{"compound": "Zr₃Si₃N₈", "space_group": "R3̄m, rhombohedral", "method": "PET-MAD-S 1.6+D3(BJ) (machine-learned potential)", "E_f [eV per atom]": -1.2}
{"compound": "CdV2Se4", "space_group": "Fd-3m", "method": "SCAN", "density of states N(E) averaged over approximately EF ± 0.4 eV [states/eV per atom]": 0.698, "degree of spin polarisation around EF [%]": 97.64, "largest local magnetic moment (spin contribution) [μ_B]": 2.023}
{"compound": "Li3As", "space_group": "P63/mmc", "method": "PBE", "atomic volume [Å³ per atom]": 16, "measured": "volume 16.27 Å³/atom (diffraction)"}
{"compound": "ordered Ge₀.₅Si₀.₅O₂", "space_group": "Cmmm, orthorhombic", "method": "GLLB-SC", "electron band mass [m_e]": 0.39}
{"compound": "TiGa₂SrO₆", "space_group": "P4/mmm, tetragonal", "method": "r²SCAN", "E_f [eV per atom]": -2.1}
{"compound": "indium phosphide", "space_group": "P4/mmm, tetragonal", "method": "PET-MAD-S 1.6 (machine-learned potential)", "atomic volume [Å³ per atom]": 22, "measured": "InP (F-43m): volume 25.41 Å³/atom (diffraction)"}
{"compound": "cesium tin bromide", "space_group": "Pm3̄m, cubic", "system": "on the lattice of CsSnI3", "method": "PBE+SOC", "incompressibility [GPa]": 7}
{"compound": "Si", "space_group": "Ia-3", "method": "r²SCAN", "remark": "doubtful", "Debye temperature from elastic constants [K]": 682.2, "measured": "Debye temperature 517 K (polycrystal, calorimetric, low-temperature heat capacity)"}
{"compound": "SnNbBa₂O₆", "space_group": "P4/mmm, tetragonal", "method": "PBE", "atomic volume [Å³ per atom]": 15}
{"compound": "TiSnSr₂O₆", "space_group": "Pmm2, orthorhombic", "method": "LDA", "theoretical smallest valence-to-conduction band gap at the same k-point [eV]": 2.668}
{"compound": "zinc-blende ZnS", "method": "PBE", "cell parameter a [Å]": 5.452, "volumetric mass density [g/cm3]": 3.995, "mean nearest-neighbour (NN) spacing [Å]": 2.361, "smallest first-neighbour distance of sulfur [Å]": 2.361, "maximum first-shell bond length around sulfur [Å]": 2.361, "measured": "a = 5.409 Å (β, 300 K), density 4.09 g/cm³ (α, cubic, 293 K)"}
{"compound": "ThLi₂N₂", "space_group": "P3̄, trigonal", "system": "at 3 GPa", "method": "r2SCAN+rVV10", "atomic volume [Å³ per atom]": 13, "measured": "ThLi2N2 (P-3) at ambient pressure: volume 13.11 Å³/atom (diffraction)"}
{"compound": "SnSi₂C₃", "space_group": "P3m1, trigonal", "system": "-1% biaxial strain in the (0001) plane", "method": "RPBE+D3", "atomic volume [Å³ per atom]": 13}
{"compound": "TiScLa₂O₆", "space_group": "P4/mmm, tetragonal", "system": "at 6 GPa", "method": "SevenNet-0 (machine-learned potential)", "atomic volume [Å³ per atom]": 12}
{"compound": "cassiterite (tin dioxide)", "system": "at 5 GPa", "method": "rigid-ion Morse (force field)", "Hill-averaged shear modulus GH [GPa]": 120.5, "VRH-averaged elastic modulus E [GPa]": 309.2, "elastic modulus C11 [GPa]": 326.5, "elastic modulus C12 [GPa]": 215.7, "elastic modulus C13 [GPa]": 151.5, "elastic modulus C33 [GPa]": 449.9, "measured": "SnO2 (P42/mnm) at ambient pressure: Young's modulus 262 GPa (single crystal, Voigt-Reuss-Hill average of ultrasonic elastic constants), C12 177 GPa (single crystal, ultrasonic pulse superposition), C13 156 GPa (single crystal, ultrasonic pulse superposition), C33 449.6 GPa (single crystal); SnO2 (cassiterite (rutile structure), P42/mnm) at ambient pressure: shear modulus 101.8 GPa (298 K, isotropic average), C11 261.7 GPa (298 K)"}
{"compound": "ordered In₀.₅Ga₀.₅Se", "space_group": "R3m, rhombohedral", "method": "PBE+D3(BJ)", "mh* (harmonic average over directions) [m_e]": 0.121}
{"compound": "ordered Mg₀.₇₅Cd₀.₂₅S", "space_group": "P4̄3m, cubic", "system": "-4.5% biaxial strain in the (111) plane, other dimensions held", "method": "PBE0@PBE", "theoretical bandgap [eV]": 4.7}
{"compound": "SnRu₃C", "space_group": "Pm3̄m, cubic", "method": "PBEsol", "volumetric mass density [g/cm3]": 10.88, "mean nearest-neighbour (NN) spacing [Å]": 2.191, "cell parameter a [Å]": 4.046, "average Ru-site bond length (2 nearest neighbors) [Å]": 2.023}
{"compound": "Cu2InAl3", "space_group": "Fmm2", "system": "+2.25% shear strain between [001] and [010]", "method": "AM05", "density of states N(E) averaged over approximately EF ± 0.2 eV [states/eV per atom]": 0.338, "E_strain [meV atom⁻¹]": 1.109, "stress in shear [GPa]": 1.033}
{"compound": "fcc iridium", "space_group": "Fm3̄m, cubic", "method": "PBEsol", "elastic modulus C44 [GPa]": 284.5, "Poisson's ratio (Hill)": 0.240, "isotropic aggregate VP [km s⁻¹]": 5.604, "transverse wave speed cT in a polycrystalline solid [km s⁻¹]": 3.276, "Debye temperature from elastic constants [K]": 448.5, "measured": "C44 270 GPa (0 K), Poisson's ratio 0.26, longitudinal speed of sound 5380 m/s, or 5.38 km/s (fcc, 293 K), transverse speed of sound 3.14 km/s (cubic, 0 K), Debye temperature 420 K (calorimetric, limit T to 0 K)"}
{"compound": "ordered Sn₀.₅Ge₀.₅O₂", "space_group": "Cmmm, orthorhombic", "system": "+1.2% uniaxial strain along [010]", "method": "PBEsol", "cell parameter a [Å]": 6.466, "unit cell dimension b [Å]": 6.639, "unit-cell edge length c [Å]": 3.042, "volumetric mass density [g/cm3]": 6.493, "mean nearest-neighbour (NN) spacing [Å]": 1.935, "smallest first-neighbour distance of germanium [Å]": 1.896}
{"compound": "Ni3AlB6O15", "space_group": "R3", "method": "r²SCAN", "net magnetic moment μ [μB per atom]": 0.1}
{"compound": "TlBiCr2O6", "space_group": "Pmm2", "system": "on the lattice of TlBiMo2O6", "method": "TPSS", "density of states N(E) averaged over approximately EF ± 0.2 eV [states/eV per atom]": 0.417, "degree of spin polarisation around EF [%]": 87.43, "largest local magnetic moment (spin contribution) [μ_B]": 2.213}
{"compound": "MoMnN₂", "space_group": "P6̄m2, hexagonal", "system": "at 3 GPa", "method": "HSE06", "net magnetic moment μ [μB per atom]": 0.0}